DFT results

## Y2Mo4O15 (space group P21/c, no. 14)
DFT (LDA) results
unit-cell parameter a: 6.619 angstrom
b-axis lattice constant: 9.523 angstrom
lattice parameter c: 10.425 angstrom
crystallographic angle β: 105.72 °
observed: a = 6.811, b = 9.583, c = 10.512 Å (monoclinic, single crystal, 293 K, single-crystal X-ray diffraction, on the paper's own axes)

## VCo3 (space group P63/mmc, no. 194)
DFT-PBEsol results
unit-cell parameter a: 4.910 angstrom
observed: a = 5.032, c = 12.27 Å (diffraction)

## chalcopyrite CdSiAs2
hybrid DFT (HSE06) results
unit-cell parameter a: 5.911 angstrom
lattice parameter c: 10.978 angstrom
observed: a = 5.884, c = 10.882 Å (chalcopyrite, 298 K)

## tetragonal scheelite BiVO4
DFT (r2SCAN) results
unit-cell parameter a: 5.123 angstrom
lattice parameter c: 11.625 angstrom
observed: a = 5.147, c = 11.722 Å (tetragonal scheelite type)

## GdCd4O(BO3)3 (space group Cm, no. 8)
DFT (r2SCAN) results
unit-cell parameter a: 7.941 angstrom
b-axis lattice constant: 15.716 angstrom
lattice parameter c: 3.538 angstrom
crystallographic angle β: 100.10 °

## NbBr5 (space group P-1, no. 2)
DFT-PBEsol results
unit-cell parameter a: 6.614 angstrom
b-axis lattice constant: 7.138 angstrom
lattice parameter c: 9.644 angstrom
α: 108.98 °
crystallographic angle β: 90.86 °
lattice angle γ: 116.08 °

## Na3Si17 (space group Fd-3m)
OFR2 results
unit-cell parameter a: 14.681 angstrom
observed: a = 14.712 Å (clathrate-II, 300 K, synchrotron powder XRD)

## ZrIr (space group Pm-3m, no. 221)
PBE0 results
unit-cell parameter a: 3.289 angstrom
observed: a = 3.318 Å (diffraction)